Simulation summary

Calculations on KNaNiF4 in Fmm2 (at a pressure of 2.5 GPa) with DFT-PBE yield a cell volume per atom of 13.9 Å³/atom.
With DFT-PBE, we obtain for BaSrZr2S6 in P-6m2 a cell volume per atom of 25.4 Å³/atom.
Calculations on Nowotny–Juza LiMgAs (uniaxial [001] strain of -0.75%) with PBE+D2 yield a cell volume per atom of 19.1 Å³/atom.
With PBE+D3(BJ), we obtain for TaMoAs2Cl2 in Cm (uniaxial [001] strain of -1.2%) a cell volume per atom of 18.4 Å³/atom.
Calculations on W (wolfram) with LAK yield a cell volume per atom of 16.5 Å³/atom. Experimentally, W (Im-3m) has a volume of 15.85 Å³/atom (diffraction).
With DFT (LDA), we obtain for Ti2SiGe in Pmmm (biaxial ε∥ = -1%, (001) plane) a cell volume per atom of 14.5 Å³/atom.
Calculations on Ti2CO2 in I-4m2 (at a pressure of 3 GPa) with DFT-PBEsol yield a cell volume per atom of 11.9 Å³/atom.
Calculations on Ag2MgGeS4 in C2 with MACE-MPA-0+D3(BJ) (machine-learned potential) yield a cell volume per atom of 22.0 Å³/atom.
With DFT-PBEsol, we obtain for Cu3In in Pm-3m a cell volume per atom of 13.6 Å³/atom.
With PET-OMat-S (machine-learned potential), we obtain for RuCo2NiSi8 in R3m (+2.25% biaxial strain in the (0001) plane) a cell volume per atom of 13.8 Å³/atom.
Calculations on WMo3Te8 in Imm2 (-2.4% biaxial strain in the (001) plane) with rev-vdW-DF2 yield a cell volume per atom of 24.4 Å³/atom.
Calculations on AgCu4 in C2/m (biaxial ε∥ = +2%, (100) plane) with DFT-PBEsol yield a cell volume per atom of 12.6 Å³/atom.
With rVV10, we obtain for Ge2Si3C3Sn2 in P3m1 a cell volume per atom of 17.2 Å³/atom.
Calculations on rock-salt sodium bromide in Fm-3m with DFT-PBE yield a cell volume per atom of 27.7 Å³/atom. Measurements on NaBr (Fm-3m) find a volume of 26.64 Å³/atom (diffraction).
Calculations on Li2GaAlO4 in C2/m with SevenNet-l3i5 (machine-learned potential) yield a cell volume per atom of 8.8 Å³/atom.
With GFN1-xTB (tight binding), we obtain for TiO2 (titanium(IV) oxide) in P3121 (uniaxial [0001] strain of -0.5%) a cell volume per atom of 17.0 Å³/atom. Experiment gives unstrained TiO2 (P42/mnm) a volume of 10.41 Å³/atom (diffraction).
Calculations on MnPtTe2 in Imm2 (biaxial ε∥ = +3.6%, (001) plane) with PET-OMat-S (machine-learned potential) yield a cell volume per atom of 22.9 Å³/atom.
With DFT (LDA), we obtain for WNb3Te8 in Imm2 a cell volume per atom of 25.4 Å³/atom.
Calculations on beta1-divanadium hydride with DFT-PBE yield a cell volume per atom of 9.6 Å³/atom.
With MACE-MPA-0 (machine-learned potential), we obtain for SrHfMn2Ga10 in Pmmm (biaxial ε∥ = -1.2%, (001) plane) a cell volume per atom of 17.9 Å³/atom.
Calculations on ScInN2 in P4/mmm (uniaxial [110] strain of +3.6%) with DFT-r2SCAN yield a cell volume per atom of 12.2 Å³/atom.
With DFT (LDA), we obtain for SiGe in P63mc a cell volume per atom of 20.6 Å³/atom.
With MACE-MPA-0 (machine-learned potential), we obtain for CuInTe2 (copper indium ditelluride) in C2/m (biaxial ε∥ = +0.5%, (100) plane) a cell volume per atom of 25.5 Å³/atom. Experiment gives unstrained CuInTe2 (I-42d) a volume of 29.33 Å³/atom (diffraction).
With DFT (LDA), we obtain for GeSi11 in Cm (biaxial ε∥ = -1.6%, (001) plane) a cell volume per atom of 19.3 Å³/atom.